Crystal; Symmetry; System; measured; Method; Average volume per atom [A^3/atom]
InWO4; P2_1/c; -1.2% strain applied along the [100] axis; -; DFT-HSE06; 11.9
BaTiNb2O8; C2/m; -; -; DFT-r2SCAN; 16.6
Sn2Co2ZrLa; P-3m1; -; -; DFT-PBEsol; 20.5
In4AsBi3; P-43m; -; -; DFT-PBEsol; 35.3
AuTa4C2P; P-6m2; -; -; PET-OMat-S (machine-learned potential); 14.3
CaTeF6; Fm-3m; -; -; DFT-PBEsol; 20.2
ZnBa2SeO6; Fm-3m; -1.2% equibiaxial strain in (001); -; DFT-HSE06; 12.5
NbAl3; P4/mmm; -; -; PET-OMAD-S (machine-learned potential); 16.4
wurtzite CdS; P63mc; -; volume = 25.12 Å³/atom (diffraction); DFT-r2SCAN; 25.4
Ga5Al2SbAs6; R3m; +2% uniaxial strain along [11-20]; -; DFT-r2SCAN; 23.9
SnZrBa2O6; Fm-3m; at 2 GPa; -; DFT-PBEsol; 14.2
InC3O6H3; R3m; -; -; DFT-PBEsol; 8.9